First-principles data

With r²SCAN, we obtain for NbWIr6 (P-6m2) (1 + 1 superlattice) a ρ of 20.21 g/cm^3, a ⟨dNN⟩ of 2.725 angstrom, a unit-cell edge length a of 5.537 angstrom, a length of lattice vector c of 4.427 angstrom, an average distance between W and its 12 nearest neighbours of 2.749 angstrom and an average distance between Nb and its 12 nearest neighbours of 2.757 angstrom.

With GGA-PBEsol, we obtain for the Ti-Co-Cu-Rh compound Ti2Co4CuRh (P4/mmm) (1 + 1 superlattice) a ρ of 8.892 g/cm^3, a ⟨dNN⟩ of 2.512 angstrom, a unit-cell edge length a of 3.638 angstrom, a length of lattice vector c of 7.025 angstrom, an average distance between Cu and its 12 nearest neighbours of 2.520 angstrom and an average distance between Rh and its 12 nearest neighbours of 2.566 angstrom.

Calculations on the Sr-Mg-Cu-Au compound Sr2Mg4CuAu (Amm2) (1 + 1 superlattice) with r²SCAN yield a ρ of 4.300 g/cm^3, a ⟨dNN⟩ of 2.894 angstrom, a unit-cell edge length a of 8.295 angstrom, a unit-cell edge length b of 4.373 angstrom, a length of lattice vector c of 11.35 angstrom and an average distance between Au and its 9 nearest neighbours of 2.972 angstrom.

Calculations on ordered Zr0.5Ti0.5Pd2 (Cmmm) with r²SCAN yield a ρ of 9.612 g/cm^3, a ⟨dNN⟩ of 2.747 angstrom, a unit-cell edge length a of 4.752 angstrom, a unit-cell edge length b of 8.662 angstrom, a length of lattice vector c of 4.741 angstrom and an average distance between Pd and its 10 nearest neighbours of 2.806 angstrom.

Calculations on the Zr-Ti-Ag compound Zr2Ti2Ag (Cmmm) (1 + 1 superlattice) with r²SCAN yield a ρ of 6.550 g/cm^3, a ⟨dNN⟩ of 2.983 angstrom, a unit-cell edge length a of 4.334 angstrom, a unit-cell edge length b of 21.15 angstrom, a length of lattice vector c of 4.272 angstrom and an average distance between Zr and its 12 nearest neighbours of 3.031 angstrom.

With r²SCAN, we obtain for titanium vanadium boride (TiVB2) (C2/m) (4 + 4 superlattice) a ρ of 5.118 g/cm^3, a ⟨dNN⟩ of 2.036 angstrom, a unit-cell edge length a of 8.251 angstrom, a unit-cell edge length b of 3.158 angstrom, a length of lattice vector c of 12.00 angstrom and an interaxial angle β in the conventional cell of 90.01 deg.

With r²SCAN, we obtain for La2Co2Si3Ge3 (Pmn21) (2 + 2 superlattice) a ρ of 6.571 g/cm^3, a ⟨dNN⟩ of 2.455 angstrom, a unit-cell edge length a of 4.251 angstrom, a unit-cell edge length b of 8.525 angstrom, a length of lattice vector c of 9.733 angstrom and a nearest-neighbor distance averaged over Si atoms of 2.285 angstrom.

With r²SCAN, we obtain for the Ta-Mo-Co-Rh compound TaMoCoRh (Pmmm) a ρ of 12.84 g/cm^3, a ⟨dNN⟩ of 2.694 angstrom, a unit-cell edge length a of 3.808 angstrom, a unit-cell edge length b of 3.812 angstrom, a length of lattice vector c of 3.908 angstrom and an average distance between Co and its 12 nearest neighbours of 2.717 angstrom.

Calculations on LiCuGeSe3 (P1) (1 + 1 superlattice) with GGA-PBEsol yield a ρ of 4.759 g/cm^3, a ⟨dNN⟩ of 2.387 angstrom, a unit-cell edge length a of 6.805 angstrom, a unit-cell edge length b of 6.841 angstrom, a length of lattice vector c of 6.891 angstrom and an average distance between Cu and its 4 nearest neighbours of 2.403 angstrom.

With r²SCAN, we obtain for NiSnBi2 (P3m1) a ρ of 7.990 g/cm^3, a ⟨dNN⟩ of 2.653 angstrom, a unit-cell edge length a of 4.272 angstrom, a length of lattice vector c of 7.829 angstrom and a nearest-neighbor distance averaged over Bi atoms of 2.566 angstrom.

With r²SCAN, we obtain for ordered Ta2.5Nb2.5Ru (P2/m) (1 + 1 superlattice) a ρ of 12.68 g/cm^3, a ⟨dNN⟩ of 2.784 angstrom, a unit-cell edge length a of 6.492 angstrom, a unit-cell edge length b of 3.248 angstrom, a length of lattice vector c of 10.26 angstrom and an interaxial angle β in the conventional cell of 107.9 deg.

With HSE, we obtain for perovskite-type RbNbO3 (Amm2) a ρ of 5.429 g/cm^3, a ⟨dNN⟩ of 2.058 angstrom, a unit-cell edge length a of 3.949 angstrom, a unit-cell edge length b of 5.895 angstrom, a length of lattice vector c of 5.949 angstrom and an average distance between Rb and its 12 nearest neighbours of 2.910 angstrom. In experiments on RbNbO3 (Amm2), a = 3.991, b = 5.822, c = 5.864 Å (300 K, diffraction, on the paper's own axes).